cubic BaSr3 (Fm-3m) by r²SCAN → atomic volume 57.8 Å^3/atom
2H-WSe2, (0001) in-plane biaxial strain of -1% by rev-vdW-DF2 → atomic volume 20.6 Å^3/atom [experimental value: unstrained WSe2 (P63/mmc): volume 20.15 Å³/atom (diffraction)]
In2Al2PSbAs2 (C2) by PBE → atomic volume 27.1 Å^3/atom
trigonal CaMg2PBi (P3m1), (11-20) in-plane biaxial strain of +3.6% by WC → atomic volume 26.7 Å^3/atom
Mo by PBEsol → atomic volume 15.4 Å^3/atom [experimental value: volume 15.57 Å³/atom (diffraction)]
Ag2PdSiO4 (I-4m2) by AM05 → atomic volume 11.7 Å^3/atom
double perovskite Ca2TiSiO6, -1.2% [001] uniaxial strain by PET-OMat-S (machine-learned potential) → atomic volume 10.4 Å^3/atom [experimental value: unstrained Ca2TiSiO6 (Fm-3m): volume 10.17 Å³/atom (diffraction)]
hexagonal WMoS4 (P-6m2), (0001) in-plane biaxial strain of +3% by PBE+D3(BJ) → atomic volume 18.2 Å^3/atom
SnGe5 (P21) by GFN1-xTB (tight binding) → atomic volume 22.5 Å^3/atom
hexagonal YLuO3 (P63/mmc) by PET-MAD-S 1.6 (machine-learned potential) → atomic volume 14.6 Å^3/atom
tetragonal Cs2AuYI6 (P4/mmm) by r²SCAN → atomic volume 45.9 Å^3/atom
cubic Sr2TiSnO6 (Fm-3m) by PBEsol → atomic volume 12.6 Å^3/atom
tetragonal NbWO4 (I-4m2), (001) in-plane biaxial strain of +1.6% by PBE → atomic volume 11.8 Å^3/atom
tetragonal Ba3ZrHf2O9 (P4/mmm), (001) in-plane biaxial strain of +1% by PET-OMat-S (machine-learned potential) → atomic volume 15.2 Å^3/atom
Sn2Re2SeTe7 (P3m1) by rVV10 → atomic volume 28.9 Å^3/atom
rhombohedral Ba2PCl (R-3m), (10-10) in-plane biaxial strain of +1.5% by AM05 → atomic volume 35.9 Å^3/atom [experimental value: unstrained Ba2PCl (R-3m): volume 35.15 Å³/atom (diffraction)]
monoclinic Ga4Al2P3N3 (Pm) by PET-OMat-S (machine-learned potential) → atomic volume 15.7 Å^3/atom
In3GaSe2S2 (P3m1), -3% biaxial strain in the (0001) plane by PET-OMat-S+D3(BJ) (machine-learned potential) → atomic volume 25.6 Å^3/atom
trigonal CdHgSTe (P3m1), (0001) in-plane biaxial strain of -0.8% by revPBE → atomic volume 32.3 Å^3/atom
Ba2TiSnO6 (Amm2), +1% uniaxial strain along [001] by SevenNet-l3i5+D3(BJ) (machine-learned potential) → atomic volume 13.9 Å^3/atom
Tm4CrGa6Sn6 (Im-3m) by PBE → atomic volume 21.8 Å^3/atom
In3SbBi2 (P3m1) by PBEsol → atomic volume 36.5 Å^3/atom
BaPbZnO3 (Imm2), at 2.5 GPa by PET-OMat-S (machine-learned potential) → atomic volume 16.8 Å^3/atom
cubic CSi7 (P-43m) by PET-OMat-S (machine-learned potential) → atomic volume 17.5 Å^3/atom